ordered Hf0.6Zr0.4C (R-3m) by PET-OMAD-S (machine-learned potential) → formation energy per atom -0.98 eV/atom
ordered TiSi0.5Ge0.5 (P21/m) by DFT-r2SCAN (remark: doubtful: it includes the strain energy of another functional's geometry) → formation energy per atom -0.71 eV/atom
FeNi (P-6m2) by DFT-r2SCAN (remark: doubtful: it includes the strain energy of another functional's geometry) → formation energy per atom 0.03 eV/atom
NiAs-type ZrTe (P63/mmc) by SevenNet-l3i5 (machine-learned potential) → formation energy per atom -0.85 eV/atom
WO2 (P21/c) by AM05 (remark: doubtful: it includes the strain energy of another functional's geometry) → formation energy per atom -1.65 eV/atom; vs observed: formation enthalpy = -589.6 kJ/mol (298 K, Kubaschewski thermochemical tables)
SbAsP2 (P1) by SevenNet-l3i5+D3(BJ) (machine-learned potential) → formation energy per atom 0.03 eV/atom
SnSiO4 (C2) by MACE-MPA-0 (machine-learned potential) → formation energy per atom -2.21 eV/atom
SnCuO2 (P4mm) by SevenNet-0 (machine-learned potential) (remark: doubtful: it includes the strain energy of another functional's geometry) → formation energy per atom -0.90 eV/atom
ordered PtS0.5SeTe0.5 (P3m1) by MS2 (remark: doubtful: it includes the strain energy of another functional's geometry) → formation energy per atom -0.32 eV/atom
Ti2ZrCN2 (P3m1) by PET-OMat-S (machine-learned potential) → formation energy per atom -1.47 eV/atom
GaAl3Eu (I4mm) by PET-OMat-S (machine-learned potential) → formation energy per atom -0.37 eV/atom
WNb3S3Se4Te (Cm) by r2SCAN+D3(BJ) → formation energy per atom -0.94 eV/atom
thortveitite-type magnesium diarsenate by SevenNet-0 (machine-learned potential) → formation energy per atom -1.88 eV/atom
cesium hexafluorotitanate(IV) (Cs2TiF6) (P-3m1) by DFT (LDA) → formation energy per atom -3.49 eV/atom
low-temperature lithium orthoarsenate by MACE-MPA-0+D3(BJ) (machine-learned potential) → formation energy per atom -2.12 eV/atom; vs observed: formation enthalpy = -1702 kJ/mol (298 K, Barin's thermochemical tables)
SnScGeSbSe3S2 (P3m1) by DFT (LDA) (remark: doubtful: it includes the strain energy of another functional's geometry) → formation energy per atom -0.65 eV/atom
NiCoSi4 (P4/mmm) by DFT-PBE (remark: doubtful: it includes the strain energy of another functional's geometry) → formation energy per atom -0.39 eV/atom
ordered PtSe1.25S0.25Te0.5, isolated sheet by DFT (LDA) (remark: doubtful: it includes the strain energy of another functional's geometry) → formation energy per atom -0.34 eV/atom
ordered In0.75Ga0.25N (Cm) by PBEsol+D3(BJ) (remark: doubtful: it includes the strain energy of another functional's geometry) → formation energy per atom -0.30 eV/atom
CrWSi4 (C2/m) by MACE-MPA-0 (machine-learned potential) → formation energy per atom -0.31 eV/atom
Ni2IrZrSi4 (Pm) by SCAN (remark: doubtful: it includes the strain energy of another functional's geometry) → formation energy per atom -0.57 eV/atom
ordered Bi2S1.5Se1.5, isolated sheet by r2SCAN+rVV10 (remark: doubtful: it includes the strain energy of another functional's geometry) → formation energy per atom -0.38 eV/atom
BaSrHfTiO6 (Pmmm) by SevenNet-0+D3(BJ) (machine-learned potential) → formation energy per atom -3.36 eV/atom
InAlCdTe4 (I-4) by PET-OMat-S+D3(BJ) (machine-learned potential) → formation energy per atom -0.36 eV/atom
NiHf3Si4 (Pm) by PET-OMat-S (machine-learned potential) → formation energy per atom -0.55 eV/atom
VTaO4 (I41md) by DFT-PBE (remark: doubtful: it includes the strain energy of another functional's geometry) → formation energy per atom -2.68 eV/atom
ordered CdTe0.375Se0.625 (Cm) by PW91 (remark: doubtful: it includes the strain energy of another functional's geometry) → formation energy per atom -0.56 eV/atom
rocksalt zirconium(III) nitride (Fm-3m) by DFT-PBEsol → formation energy per atom -1.93 eV/atom; vs observed: formation enthalpy = -87 kcal/mol, or -1.89 eV/atom (298 K)
ordered Cs0.5Rb0.5TlCl3 (F-43m) by PBEsol+D3 (remark: doubtful: it includes the strain energy of another functional's geometry) → formation energy per atom -1.60 eV/atom
VNbTa2O10 (Pm) by DFT-r2SCAN → formation energy per atom -2.81 eV/atom
Cs2Na2PBr (P4mm) by AM05 (remark: doubtful: it includes the strain energy of another functional's geometry) → formation energy per atom -0.87 eV/atom
ordered PbSe0.2Te0.8 (R-3m) by MACE-MPA-0 (machine-learned potential) → formation energy per atom -0.46 eV/atom